Simulation summary

1. half-Heusler titanium cobalt antimonide: r2SCAN strongest infrared line 261 cm⁻¹, strength of the strongest infrared line 2142 km/mol per formula unit, strength per volume of all the infrared lines 44.10 km/mol per Å³, share of the strongest infrared line in the strength of all 97 %, highest vibration at Γ, without the longitudinal shift 261 cm⁻¹; vs measured: highest zone-centre phonon 264 cm⁻¹ (half-Heusler, 300 K, Raman spectroscopy)